Computed values

| Formula | Space group | Case | experiment | Theory | Remark | Result |
|---|---|---|---|---|---|---|
| BTO | No. 38 | uniaxial ε_[010] = +3%, ε_⊥ = 0 | - | AM05 | - | energy relative to the unstrained cell 7.809 meV/atom; uniaxial stress, positive in tension 6.130 GPa |
| C1 Ge2 O6 | No. 21 | at 5 GPa | - | HSE06@PBE | - | theoretical smallest direct gap 5.458 eV |
| tungsten phosphide | No. 187 | - | WP (Pnma): volume = 14.39 Å³/atom (diffraction) | rSCAN | - | volume 14.5 Å³ per atom |
| Al2 As2 Ga1 P1 | No. 119 | +3% (001) biaxial strain | - | GFN1-xTB (tight binding) | - | lowest optical phonon at the zone centre (negative if imaginary) 67.88 cm⁻¹ |
| LiMn2Te4 (lithium manganese telluride) | No. 227 | without spin polarization | - | DFT (r2SCAN) | doubtful: it includes the strain energy of another functional's geometry | energy relative to the ferromagnetic start 2134 meV per Mn atom |
| Cd6SeS2Te3 | P31m | - | - | SevenNet-0 (machine-learned potential) | - | bulk modulus 38 GPa |
| Ge1 Hf1 O8 Si2 | No. 119 | - | - | SevenNet-0+D3(BJ) (machine-learned potential) | without LO-TO splitting | highest zone-center phonon 1049 cm⁻¹ |
| wurtzite mercury sulfide | - | uniaxial strain ε = -1.2% along [11-20] | - | DFT-PBE | - | energy relative to the unstrained cell 0.520 meV/atom; uniaxial stress, positive in tension -0.510 GPa |
| Sc2InYN4 | P4/mmm | - | - | DFT-PBEsol | - | density 5.850 g/cm³; mean distance to the nearest neighbour 2.272 Å; lattice constant a 3.283 Å; lattice constant c 9.208 Å; mean distance from the Y site to its 6 nearest neighbours 2.325 Å |
| NaCaCoF6 (sodium calcium cobalt fluoride) | No. 15 | - | - | PBE+U | - | volume 13.9 Å³ per atom |
| wurtzite cadmium selenide | - | - | C33 = 84.3 GPa (hexagonal, single crystal, 298 K), C44 = 13.2 GPa (at room temperature, on a single crystal), Poisson's ratio = 0.37, longitudinal speed of sound = 3.63 km/s, transverse speed of sound = 1.622 km/s (polycrystal, 295 K, ultrasonic pulse-echo), Debye temperature = 181 K | DFT-PBE | - | elastic constant C33 72.90 GPa; elastic constant C44 12.82 GPa; Poisson's ratio (Hill average) 0.352; longitudinal speed of sound in a polycrystal 3.477 km/s; transverse speed of sound in a polycrystal 1.663 km/s; elastic Debye temperature 179.3 K |
| Al1 As1 In1 P1 | No. 25 | +3% (001) biaxial strain | - | DFT-PBE | - | energy relative to the unstrained cell 12.23 meV/atom; mean in-plane stress, positive in tension 2.627 GPa |